Computed values

Formula, Symmetry, Case, Theory, Remark, Result, experimental value
K₂MgTiTe₄, I-42m, -, GGA-PBEsol, -, compression modulus 20 GPa, -
HfSnS4, P3m1, -1.5% biaxial strain in the (0001) plane, r2SCAN+D3(BJ), -, strain perpendicular to the (0001) plane 0.818 %, -
Cu₂Al₂SO₃, Cm, -, GGA-PBEsol, -, formation energy from the elements -1.62 eV/atom, -
zirconium nitride (ZrN), P-62m, -, HSE, without LO-TO splitting, highest optical phonon frequency at Γ 711 cm⁻¹, -
Cd₂Mg₅Te₇, R3m, -, r²SCAN, -, volume per atom 34.2 Å^3/atom, -
PtAg₅, Cmmm, -, EAM (force field), -, lowest zone-centre optic mode frequency (negative when imaginary) 86.76 cm⁻¹, -
Zn3Ga2Se6, R3, -, GGA-PBEsol, -, lowest zone-centre optic mode frequency (negative when imaginary) 51.88 cm⁻¹, -
Li₂BaSnO₄, I-42m, -, SevenNet-l3i5 (machine-learned potential), -, formation energy from the elements -2.02 eV/atom, -
tetragonal hafnia, -, shear strain of +5.4% between the [001] and [110] directions, GGA-PBEsol, -, lowest zone-centre optic mode frequency (negative when imaginary) 104.3 cm⁻¹, -
TlTeH, P-1, -, rVV10, doubtful: the result may have an error that comes from the set-up or the analysis, lowest zone-centre optic mode frequency (negative when imaginary) -65.82 cm⁻¹, -
CaIn3, Pm-3m, -, HSE, -, calculated bandgap energy 0.00 eV, -
Sr2FeAuP2, P-6m2, -, GGA-PBEsol, not the ground state, compression modulus 70 GPa, -
Ca5Sb2OTe, P4/mmm, -, GGA-PBEsol, -, lowest zone-centre optic mode frequency (negative when imaginary) 44.31 cm⁻¹, -
ordered CdSiP₁.₅As₀.₅, C2, -, HSE, -, volume per atom 21.9 Å^3/atom, -
lithium thioantimonate (Li₃SbS₄), I-42m, -, BLYP, -, formation energy from the elements -0.95 eV/atom, -
PdSnSeS₂, C2/m, -, rev-vdW-DF2, -, lowest zone-centre optic mode frequency (negative when imaginary) 28.96 cm⁻¹, -
ordered Ba₀.₂₅Ca₀.₇₅Se, P4/mmm, at a pressure of 2 GPa, vdW-DF2, -, volume per atom 29.8 Å^3/atom, -
CsCl-type CoHf, -, -, r²SCAN, not the ground state, formation energy from the elements -0.43 eV/atom, formation enthalpy -85.7 kJ/mol (by direct synthesis calorimetry)
AgIn₃As₂S₂, P-4m2, -, optPBE-vdW, -, lowest zone-centre optic mode frequency (negative when imaginary) 32.68 cm⁻¹, -
YNaSSe, Cmmm, -, HSE, -, calculated direct band gap 2.584 eV, -
ordered AlP₀.₂Sb₀.₈, I-4, -, r²SCAN, -, formation energy from the elements -0.33 eV/atom, -
Zn3TeS2, I212121, -, HISS, -, calculated bandgap energy 2.45 eV, -
GaAl₅P₅As, Cm, "(001) biaxial strain, ε = -1%", HISS, -, calculated direct band gap 2.757 eV, -
NaBiHf₂O₆, Imm2, +1% [001] uniaxial strain, r²SCAN, without LO-TO splitting, highest optical phonon frequency at Γ 796 cm⁻¹, -